DFT results

| Formula | Space group | Case | Functional | Remark | Result | observed |
|---|---|---|---|---|---|---|
| Rb$_2$NiF$_4$ | I4/mmm, no. 139 | Cu$_\text{Ni}$, 1 in every 4 substituted | HSE | doubtful | calculated max. energy gap near E$_F$ 3.976 eV | - |
| Tl$_2$Hg$_3$Se$_4$ | C2/c, no. 15 | P$_\text{Se}$ (site 1 of 2), 1 in every 16 substituted | HSE | - | calculated max. energy gap near E$_F$ 1.609 eV; calculated electronic gap between occupied and empty levels 0.000 eV | undoped Tl2Hg3Se4 (C2/c): optical gap = 1.57 eV (at an unstated temperature) |
| InGaAl2O6 | R3m | Ge substituting for Ga, 1 in 4 | r²SCAN | - | calculated max. energy gap near E$_F$ 2.626 eV; calculated electronic gap between occupied and empty levels 0.000 eV | - |
| lead(II,IV) oxide (Pb$_3$O$_4$) | Pbam, no. 55 | Mg$_\text{Pb}$ (site 1 of 2), 1 in every 12 substituted | HSE | - | calculated max. energy gap near E$_F$ 1.308 eV; calculated electronic gap between occupied and empty levels 0.000 eV | undoped Pb3O4 (red lead, P42/mbc): band gap = 2.14 eV |
| Sn$_2$Ge$_3$SiN$_8$ | R3m, no. 160 | - | r²SCAN | - | calculated max. energy gap near E$_F$ 1.998 eV; calculated electronic gap between occupied and empty levels 1.998 eV | - |
| Li$_3$LaAt$_6$ | C2, no. 5 | Vac$_\text{Li}^{×}$ (site 2 of 3), supercell of 30 atoms | HSE | - | calculated max. energy gap near E$_F$ 3.478 eV; calculated electronic gap between occupied and empty levels 0.000 eV; total magnetization of the cell 1 μB; maximum local spin moment 0.172 μB | - |
| MgPb$_2$S$_3$ | P$\bar{3}$m1, no. 164 | Se$_\text{S}$ (next to 3 Mg and 3 Pb), 1 in every 12 substituted | HSE | - | calculated max. energy gap near E$_F$ 0.951 eV; calculated electronic gap between occupied and empty levels 0.951 eV | - |
| SrPbTi$_2$O$_6$ | C2/m, no. 12 | - | HISS | - | calculated max. energy gap near E$_F$ 4.484 eV; calculated electronic gap between occupied and empty levels 4.484 eV | Pb0.5Sr0.5TiO3 (alloy): optical gap = 3.55 eV (film) |
| BaBr2F8 | I-4 | O substituting for F (site 2 of 4), 1 in 32 | r2SCAN50 | doubtful | calculated max. energy gap near E$_F$ 6.583 eV | - |
| MgMn$_2$P$_2$O$_8$F$_2$ | P1, no. 1 | Vac$_\text{F}^{×}$ (next to 2 Mn), supercell of 30 atoms | HSE | - | calculated max. energy gap near E$_F$ 2.207 eV; calculated electronic gap between occupied and empty levels 2.207 eV; total magnetization of the cell 17 μB; maximum local spin moment 4.281 μB | - |
| BaSr$_2$AlO$_4$F | I4/mcm, no. 140 | Ge$_\text{Al}$, 1 in every 4 substituted | GGA-PBEsol | - | calculated max. energy gap near E$_F$ 3.136 eV; calculated electronic gap between occupied and empty levels 0.030 eV | - |
| Ga$_2$SnI$_6$ | R3, no. 146 | - | r2SCAN+D3(BJ) | - | calculated max. energy gap near E$_F$ 2.223 eV; calculated electronic gap between occupied and empty levels 2.223 eV | - |
| Ga$_4$AlSb$_5$ | I$\bar{4}$m2, no. 119 | - | r2SCAN+rVV10 | - | calculated max. energy gap near E$_F$ 0.631 eV; calculated electronic gap between occupied and empty levels 0.631 eV | Al0.2Ga0.8Sb (alloy, F-43m): band gap = 0.94 eV (300 K, cast ingot, p-type 8.6e17 to 2.8e18 cm-3, optical) |
| RbKCa$_2$Sb$_2$ | P4mm, no. 99 | - | HSE | - | calculated max. energy gap near E$_F$ 2.119 eV; calculated electronic gap between occupied and empty levels 2.119 eV | - |
| Ba2FeNbO6 | Fm-3m | neutral Nb vacancy, 40-atom cell | HISS | not the ground state; doubtful: the run may have ended in a false, metastable or unconverged electronic or spin state | calculated max. energy gap near E$_F$ 2.187 eV; calculated electronic gap between occupied and empty levels 0.000 eV; total magnetization of the cell 15 μB; maximum local spin moment 4.150 μB | - |
| SrCaTi2O6 | I-42m | - | GGA-PBEsol | - | calculated max. energy gap near E$_F$ 2.215 eV; calculated electronic gap between occupied and empty levels 2.215 eV | - |
| La$_3$VAlS$_7$ | P6$_3$, no. 173 | Va$_\text{La}^{×}$, supercell of 24 atoms | PBE0 | not the ground state | calculated max. energy gap near E$_F$ 1.631 eV; calculated electronic gap between occupied and empty levels 1.631 eV; total magnetization of the cell 3 μB; maximum local spin moment 1.758 μB | - |
| CdSbO$_3$ | R3, no. 146 | In$_\text{Cd}$ (site 1 of 2), 1 in every 8 substituted | HSE | - | calculated max. energy gap near E$_F$ 1.799 eV; calculated electronic gap between occupied and empty levels 0.000 eV | - |
| NaBa3TaO6 | R-3c | Ge substituting for Ta, 1 in 4 | HSE | - | calculated max. energy gap near E$_F$ 4.451 eV; calculated electronic gap between occupied and empty levels 0.000 eV; total magnetization of the cell 1 μB; maximum local spin moment 0.154 μB | - |
| Ag2ZnSnS3Te | P1 | P substituting for Te, 1 in 4 | r2SCAN0 | doubtful | calculated max. energy gap near E$_F$ 1.513 eV; calculated electronic gap between occupied and empty levels 1.513 eV | - |
| KYSiS$_4$ | P2$_1$, no. 4 | - | HSE | - | calculated max. energy gap near E$_F$ 3.902 eV; calculated electronic gap between occupied and empty levels 3.902 eV | - |
| orthorhombic silver aluminum oxide | - | - | vdW-DF | - | calculated max. energy gap near E$_F$ 1.033 eV; calculated electronic gap between occupied and empty levels 1.033 eV | optical gap = 2.8 eV (give or take 0.1, at an unstated temperature, by diffuse reflectance, on a powder) |
| K$_2$PbZrSe$_4$ | P2/m, no. 10 | Ag$_\text{K}$ (site 1 of 2), 1 in every 8 substituted | optB88-vdW | - | calculated max. energy gap near E$_F$ 0.500 eV; calculated electronic gap between occupied and empty levels 0.500 eV | - |
| KBiSe$_2$ | R3m, no. 160 | Vac$_\text{Se}^{×}$ (site 2 of 2), supercell of 28 atoms | r2SCAN0 | - | calculated max. energy gap near E$_F$ 2.114 eV; calculated electronic gap between occupied and empty levels 2.114 eV | KBiSe2 (R-3m): optical gap = 1.09 eV (at room temperature, by diffuse reflectance, on a powder) |
| RbNiInCl6 | P312 | neutral Rb interstitial, 27-atom cell | r²SCAN | - | calculated max. energy gap near E$_F$ 2.277 eV; calculated electronic gap between occupied and empty levels 0.000 eV | - |
| Cd$_4$GeSiO$_8$ | P2/m, no. 10 | - | RS-DDH | - | calculated max. energy gap near E$_F$ 2.582 eV; calculated electronic gap between occupied and empty levels 2.582 eV | - |
| CdZnSiGeAs$_4$ | I$\bar{4}$, no. 82 | - | r²SCAN | - | calculated max. energy gap near E$_F$ 0.937 eV; calculated electronic gap between occupied and empty levels 0.937 eV | - |
| cesium strontium bromide (CsSrBr$_3$) | R$\bar{3}$, no. 148 | - | GGA-PBEsol | - | calculated max. energy gap near E$_F$ 4.538 eV; calculated electronic gap between occupied and empty levels 4.538 eV | - |
| MgCu2SiSe4 | Pmn21 | W substituting for Si, 25% W | r2SCAN+D3(BJ) | - | calculated max. energy gap near E$_F$ 0.907 eV; calculated electronic gap between occupied and empty levels 0.907 eV | - |
| β-CaB$_2$H$_8$ | P4$_2$/m, no. 84 | Y$_\text{Ca}$, 1 in every 4 substituted | HSE | - | calculated max. energy gap near E$_F$ 4.947 eV; calculated electronic gap between occupied and empty levels 1.065 eV; total magnetization of the cell 1 μB; maximum local spin moment 0.297 μB | - |
| GeSi$_3$C$_3$Sn | C2, no. 5 | - | r2SCAN+rVV10 | - | calculated max. energy gap near E$_F$ 0.515 eV; calculated electronic gap between occupied and empty levels 0.515 eV | - |
| Hf4ZrS2Se8 | P3m1 | Lu substituting for Hf (site 4 of 4), 1 in 12 | mTASK | - | calculated max. energy gap near E$_F$ 0.648 eV; calculated electronic gap between occupied and empty levels 0.000 eV | - |